Computed values

orthorhombic O4SSr [Pnma, #62] was studied in r²SCAN, where its volume equals 14 Å³ per atom. Experimentally, it has a volume of 12.83 Å³/atom (diffraction). Within r2SCAN+rVV10, monoclinic Nb4P2S21 [C2, #5] is found to have a volume of 23 Å³ per atom. Within r2SCAN+rVV10, monoclinic Mn2Te6Tl3V [C2/m, #12] is found to have a volume of 28 Å³ per atom. Within r2SCAN+rVV10, monoclinic C5H3N3OS [C2/c, #15] is found to have a volume of 12 Å³ per atom. When C5H3N3OS (C2/c) is measured, the volume is 12.35 Å³/atom (153 K, diffraction).